Computed values

compound & space group & method & average volume per atom [Å^3/atom] & measured \\
\hline
Sr$_3$Ge$_2$N$_2$ & P2$_1$/m & DFT (r2SCAN) & 22.3 & volume 22.34 Å³/atom (diffraction) \\
Mg2GaBi2 & P-3m1 & DFT (PBEsol) & 27.6 & - \\